Crystal, Space group, Case, Functional, Remark, Result, observed
Sc2S3, Pbcn, -, r²SCAN+rVV10, -, density 3.04 g/cm³; cohesive energy 5.67 eV/atom, "Sc2S3 (Fddd): density 2.91 g/cm³, cohesive energy 5.71 eV per atom (heats of formation)"
YRuVO6, Cccm, -, r²SCAN, -, largest atomic moment 1.04 μB; magnetisation 0.12 T; size of the spin polarisation at Fermi level 41 %; lead of parallel spins over the best other order 174 meV per magnetic atom, -
YSbO3, Pnma, -, r²SCAN, -, volume 14.8 Å³ per atom, -
Ti8Rh7Bi8, F-43m, -, r²SCAN+rVV10, -, largest atomic moment 0.52 μB, -
LiZn3Ti2V2N8, P-4, -, r²SCAN, the magnetic order is undecided, magnetic moment 0.04 μB per atom, -
Ba2AgTaO5, I4/mmm, -, r²SCAN, -, formation energy -2.51 eV per atom, -
CaPdSn, Pnma, -, r²SCAN, -, shear modulus 27 GPa; Young's modulus 71 GPa, -
La2MoO6, P21/c, -, r²SCAN, -, formation energy -3.08 eV per atom, -
Fe4Ge3, P-3m1, -, r²SCAN, -, volume 14.0 Å³ per atom, -
Sn2Sb2O5, Cmce, -, r²SCAN+rVV10, -, formation energy -1.42 eV per atom, -
BaTi5GaN2, P4/mmm, -, r²SCAN, the magnetic order is undecided, magnetic moment 0.22 μB per atom, -
CuSc2O4, C2/c, -, r²SCAN+rVV10, -, density 4.27 g/cm³; energy above competing phases 52 meV/atom; cohesive energy 6.39 eV/atom, -
ScSn2Bi3, P3m1, -, r²SCAN+rVV10, -, volume 32.3 Å³ per atom, -
Cs2KAs, F-43m, -, r²SCAN, -, formation energy -0.41 eV per atom, -
DyFe6Ga6, Immm, -, r²SCAN, -, formation energy -0.28 eV per atom, -
Cs2KCr3H12, Pmna, -, r²SCANh, -, theoretical least direct gap 2.95 eV; density 3.14 g/cm³; energy above competing phases 25 meV/atom, -
VO2, P21/c, -, r²SCAN, -, bulk modulus 161 GPa, "bulk modulus 194 GPa (monoclinic M1, single crystal, 300 K, single-crystal XRD equation of state)"
Bi3RhZrIr3O14(20-1) surface, C2/m, -, r²SCAN, -, surface energy 1.21 J/m², -
As2Se3, Pnma, -, HSE06, -, theoretical band gap 1.28 eV, "As2Se3 (amorphous): optical gap 1.76 eV (298 K, Tauc gap)"
Ca2C3, C2/m, -, r²SCAN, -, density 2.65 g/cm³; energy above competing phases -147 meV/atom; cohesive energy 5.68 eV/atom, -
MgAl2O4, Cmmm, -, DD-r²SCANH, -, excess of the least direct gap over the band gap by DD-r2SCANH 0.08 eV, -
Ca2Mg4NiS7, R-3m, -, HSE06, -, theoretical least direct gap 2.96 eV, -
CoNi2P2, R-3m, -, "the learned potential PET-OMATPES, at its own relaxed structure and not DFT's", -, "volume in a learned potential, at its own relaxed structure 12.17 Å³ per atom; formation energy in a learned potential, at its own relaxed structures -0.411 eV per atom; energy above rivals in a learned potential, at its own relaxed structures 100 meV per atom", -
S6O18, R-3, "species: O2, start: crystal", r²SCAN+D4, the crystal is unstable, energy to give off O2 2.71 eV per molecule, -
Zn2O, P21, -, r²SCAN, -, density 6.25 g/cm³; energy above competing phases 27 meV/atom; cohesive energy 2.99 eV/atom; states at Fermi level 0.08 per eV per atom, -
Ru2Pd3Sb5, P21/m, -, r²SCAN+rVV10, -, formation energy -0.33 eV per atom, -
Li7Fe4Co4As8, Pmm2, -, r²SCAN, -, formation energy -0.43 eV per atom, -
Fe2Ru3Si, P-3m1, -, r²SCAN, -, volume 12.8 Å³ per atom, -
Mg4SiN4, Pbca, -, r²SCAN, -, density 2.90 g/cm³; cohesive energy 4.48 eV/atom, -
ZnGa2TiO6, Cm, no spin, r²SCAN, -, density 5.55 g/cm³; cohesive energy 5.25 eV/atom, -
Si4C2ON2, Pnma, -, HSE06, -, theoretical band gap 4.19 eV, -
Cs2CdGe4(001) surface, Fddd, -, r²SCAN, -, surface energy 0.11 J/m², -